Formula	Space group	System	Theory	Remark	Result	experiment
mercury magnesium telluride (HgMg3Te4)	Amm2, no. 38	-	r²SCAN	-	volume 34.2 Å³/atom	-
barium nickel oxide (Ba3NiO4)	I4/mmm, no. 139	with the lattice vectors of Ba3PtO4	GGA-PBEsol	without LO-TO splitting	highest zone-center phonon frequency 522 cm-1	-
potassium indium bromide (K3In2Br5)	I4/mmm, no. 139	-	r²SCAN	-	lowest optical phonon at the zone centre (negative if imaginary) 11.79 cm⁻¹; mean electronic relative permittivity 3.724; long-wavelength refractive index (mean over directions) 1.930	-
GaB3N4	Cm	-	PET-OMAD-S (machine-learned potential)	-	volume 7.2 Å³/atom	-
gadolinium lanthanum oxide (GdLaO2)	C2/m, no. 12	-	r²SCAN	-	density of states within about 0.4 eV of the Fermi level 0.331 states/eV per atom; spin polarisation near the Fermi level 3.91 %; largest spin moment on one atom 6.925 μB	-
Rb2NbSeCl5	I4mm	at 6 GPa	HSE	-	calculated band gap 2.23 eV	-
ε-InSe	-	uniaxially strained by +0.5% along [11-20]	rVV10	without LO-TO splitting	highest zone-center phonon frequency 211 cm-1	unstrained InSe (P-6m2): highest zone-centre phonon = 226 cm⁻¹ (Raman scattering)
Ta-Al compound Ta3Al5	Fmm2, no. 42	-	OFR2	-	density of states within about 0.2 eV of the Fermi level 0.606 states/eV per atom	-
SrSn2Br5Cl	Cm	-	B1WC	-	calculated smallest direct gap 3.530 eV	-
Mg-Ag-Cu compound Mg3AgCu2	P-3m1, no. 164	-	PET-OMat-S (machine-learned potential)	-	volume 16.6 Å³/atom	-
HfSSe	Pnma, no. 62	-	GGA-PBEsol	doubtful: two programs disagree under PBEsol	volume 20.5 Å³/atom	-
In2Al2P3As	P-4m2, no. 115	+3% strain along [110], no Poisson relaxation	r²SCAN	without LO-TO splitting	highest zone-center phonon frequency 406 cm-1	-